Simulation summary

KNaH2S2 (space group Pm), -1.5% biaxial strain in the (001) plane; GW (G0W0 from LDA); calculated smallest valence-to-conduction band gap at the same k-point 4.951 eV
rhombohedral cesium germanium bromide, on the lattice of CsGeCl3; PBE; calculated smallest valence-to-conduction band gap at the same k-point 0.672 eV
MgGeO2 (space group No. 129); rSCAN; calculated smallest valence-to-conduction band gap at the same k-point 2.529 eV
α-quartz SiO2 (space group P3121), -3% biaxial strain in the (0001) plane; PBEsol; calculated smallest valence-to-conduction band gap at the same k-point 6.070 eV; vs lab value: unstrained SiO2 (P42/mnm): optical gap 8.75 eV (single crystal, 290 K, optical absorption threshold)